DFT results

At the AM05 level, Ag2ZnGeS4 (space group I-42m) shows a calculated smallest direct gap of 0.631 eV. When it is measured, the band gap is 2.5 eV (tetragonal).
According to HSE06+D3(BJ), YCdNS (space group R-3m) (lattice fixed to that of YZnNS) has a calculated smallest direct gap of 1.284 eV.
According to DFT-r2SCAN, Mg2CdZnO4 (space group P4mm) (-4.5% biaxial strain in the (001) plane, other dimensions held) has a calculated smallest direct gap of 2.893 eV.
At the PBEsol+D3(BJ) level, Ca3PBrI2 (space group Pm) (lattice fixed to that of Cd3PBrI2) shows a calculated smallest direct gap of 1.989 eV.
According to sX-LDA, B2CTe (space group I-42d) has a calculated smallest direct gap of 0.682 eV.
According to SOGGA11, the cadmium zinc oxide Cd3ZnO4 (space group Pm) (+5.4% shear deformation between [001] and [010]) has a calculated smallest direct gap of 0.335 eV. Measurements on unstrained Cd3ZnO4 (alloy, Fm-3m) find an optical gap of 2.8 eV.
According to DD-PBE0, intermetallic NbRhPb (space group F-43m) has a calculated smallest direct gap of 1.161 eV.
At the DFT-HSE06 level, Ba2In2O5 (barium indium oxide) (space group P2_1/c) (lattice fixed to that of Ba2Bi2O5) shows a calculated smallest direct gap of 2.356 eV. Experimentally, Ba2In2O5 (Ima2) has an optical gap of 2.94 eV (at an unstated temperature, by diffuse reflectance spectroscopy, on a polycrystal).
At the DFT (LDA) level, WMo2Se2Te4 (space group P3m1) (biaxially strained by +1% in the (0001) plane) shows a calculated smallest direct gap of 0.655 eV.
According to HISS, Al5As3Sb2 (space group R3m) has a calculated smallest direct gap of 1.770 eV and a hole mass (harmonic mean over directions) of 0.256 m_e.
At the r2SCAN+SOC level, the sodium lithium gold iodide NaLi2AuI4 (space group I-42m) shows a calculated smallest direct gap of 2.639 eV.
At the DFT-HSE06 level, CaO2 (calcium dioxide) (space group Pna2_1) (biaxially strained by -2% in the (001) plane) shows a calculated smallest direct gap of 5.867 eV.
According to SOGGA, the calcium iridium hydride Ca2IrH5 (space group I4mm) has a calculated smallest direct gap of 0.727 eV.
At the evGW@r2SCAN level, NBrCl (space group P-1) shows a calculated smallest direct gap of 5.550 eV.
According to MVS, CdSe (cadmium(II) selenide) (space group R3m) has a calculated smallest direct gap of 1.952 eV. Experiment gives CdSe (hexagonal, P63mc) a band gap of 1.75 eV.
According to DFT-HSE06, Sr2AsCl (space group R-3m) has a calculated smallest direct gap of 2.065 eV.
According to HISS, the tin selenide Sn3Se4 (space group Pbam) (lattice fixed to that of Pb3Se4) (remark: doubtful: it relaxed to a cell whose proportions differ from the given one's by over 8%) has a calculated smallest direct gap of 0.549 eV.
At the DFT-HSE06 level, CdZn7S6Se2 (space group P3m1) shows a calculated smallest direct gap of 2.484 eV and a hole mass (harmonic mean over directions) of 0.448 m_e.
According to r2SCANh, BaAgBiTe3 (space group P21/m) (on the lattice of BaAgBiSe3) has a calculated smallest direct gap of 1.833 eV.
According to DFT-HSE06, the manganese tin selenide Mn2SnSe4 (space group P2/m) has a calculated smallest direct gap of 1.319 eV and a largest spin moment on one atom of 4.581 μB.
At the DFT-HSE06 level, Cd3Zn3SeTe5 (space group P3m1) (uniaxially strained by +1% along [0001]) shows a calculated smallest direct gap of 1.139 eV, an energy relative to the unstrained cell of 0.684 meV/atom and a uniaxial stress, positive in tension of 0.708 GPa.
At the HSE06+D3(BJ) level, tetradymite-type Bi2Te2Se (uniaxially strained by -1.5% along [1-100]) shows a calculated smallest direct gap of 0.408 eV, an energy relative to the unstrained cell of 1.358 meV/atom and a uniaxial stress, positive in tension of -0.939 GPa. When unstrained Bi2Te2Se (kawazulite, rhombohedral tetradymite-type, R-3m) is measured, the band gap is 0.3 eV (single crystal, 295 K, infrared reflectance with Kramers-Kronig analysis).
According to DFT-HSE06, CsHS (cesium bisulfide) (space group P2_1/m) has a calculated smallest direct gap of 4.255 eV.
At the DD-RSH-CAM level, the yttrium scandium indium nitride YScIn2N4 (space group Pmm2) (uniaxially strained by -3% along [001]) shows a calculated smallest direct gap of 2.884 eV.